| Crystal | Method | Theoretical band gap [eV] | measured |
|---|---|---|---|
| chalcopyrite ZnSiAs$_{2}$ | DD-RSH-CAM with spin-orbit coupling | 1.68 | band gap 1.7 eV |